Q: What does r2SCAN+U give for MnInO2(BO3) (P3, trigonal)?
A: The ρ is 5.41 g/cm³ and the formation energy with respect to competing phases is 30 meV per atom.

Q: What does hybrid DFT (HSE06) give for zinc aluminum selenide (Imma, orthorhombic)?
A: The calculated minimum vertical gap between the valence and conduction bands is 0.53 eV.
When ZnAl2Se4 (I-4) is measured, the band gap is 3.52 eV (13 K, optical energy gap).

Task: estimate the r2SCAN+rVV10 result for CoGeNS2 (Pca21).
Answer: ΔHf -0.28 eV per atom

Task: estimate the DFT (r2SCAN) result for GeIr2O6 (P-31m, trigonal).
Answer: ΔHf -0.96 eV per atom

Task: estimate the r2SCAN+rVV10 result for BePtSe3 (Cmcm, orthorhombic).
Answer: magnetic moment 0.00 μ_B/atom

Task: estimate the DFT (r2SCAN) result for Zn2GeO3 (Pna2_1, orthorhombic).
Answer: ΔHf -1.51 eV per atom

Q: What does DFT (r2SCAN) give for PbSi6 (P-3m1, trigonal)?
A: The ρ is 4.07 g/cm³, the formation energy with respect to competing phases is 24 meV per atom, the cohesive energy (E_coh) is 4.38 eV per atom and the density of states at the Fermi level is 0.08 per eV per atom.

Q: What does r2SCAN+rVV10 give for Ag2Be2SnS5 (Pc, monoclinic)?
A: The ΔHf is -0.65 eV per atom.

Q: What does DFT (r2SCAN) give for Ti3TaFe4Sb4 (P-43m)?
A: The ρ is 8.08 g/cm³, the formation energy with respect to competing phases is 41 meV per atom, the cohesive energy (E_coh) is 4.53 eV per atom and the density of states at the Fermi level is 0.56 per eV per atom.

Q: What does PBEsol+DMFT at 600 K give for chromium heminitride (P-31m, trigonal) (double counting: following, bands: pbesol, kelvin: 600)?
A: The minimum of the magnetic-ion character at the VBM and at the CBM (DMFT, 0 if gapless or if the gap is set by a wide band) is 0.00 %.

Task: estimate the DFT (r2SCAN) result for Hf3FeCo2N (F-43m, cubic).
Answer: calculated Eg 0.00 eV

Q: What does r2SCAN+rVV10 give for the (103) surface of Sb2B9N9HBr3 (C2) (remark: perhaps lowered by a distortion)?
A: The E_surf is 0.13 J/m2.

Q: What does DFT-PBEsol give for Ta2MoFe6 (R-3m, rhombohedral)?
A: The shear modulus G is 121 GPa and the Young's modulus is 312 GPa.

Task: estimate the r2SCAN+rVV10 result for Mg2WSe5 (P1, triclinic).
Answer: calculated minimum vertical gap between the valence and conduction bands 0.62 eV

Q: What does DFT (r2SCAN) give for LuGa3O6 (Pna2_1, orthorhombic)?
A: The ΔHf is -2.48 eV per atom.

Task: estimate the DFT (r2SCAN) result for Ti2VN3 (Immm).
Answer: mean atomic volume 9.3 Å³/atom

Q: What does DFT-PBEsol give for Rh2NbGa (I4/mmm)?
A: The ρ is 10.56 g/cm³, the formation energy with respect to competing phases is -16 meV per atom and the density of states at the Fermi level is 0.40 per eV per atom.

Task: estimate the DFT (r2SCAN) result for Mo3B (Pnma, orthorhombic).
Answer: magnetic moment 0.00 μ_B/atom

Task: estimate the DFT (r2SCAN) result for Ba4Bi2O9 (P2_1/c, monoclinic).
Answer: ΔHf -2.14 eV per atom

Task: estimate the r2SCAN+rVV10 result for Fe2SBr2 (F222, orthorhombic).
Answer: maximum on-site magnetic moment 3.23 μ_B, net magnetization 0.00 T and energetic preference for ferromagnetism over the lowest-lying alternative ordering -164 meV per magnetic atom

Task: estimate the DFT (r2SCAN) result for MgTa2N4 (P4_12_12, tetragonal).
Answer: calculated Eg 1.12 eV

Task: estimate the DFT (r2SCAN) result for YScVN3 (P3m1).
Answer: shear modulus G 146 GPa and Young's modulus 353 GPa

Q: What does DFT (r2SCAN) give for Y3BO3N2 (Pmmm, orthorhombic)?
A: The mean atomic volume is 16.6 Å³/atom.

Task: estimate the r2SCAN+rVV10 result for tellurantimony (antimony tritelluride).
Answer: ΔHf -0.13 eV per atom
When it is measured, the formation enthalpy is -56.5 kJ/mol (rhombohedral, 298 K).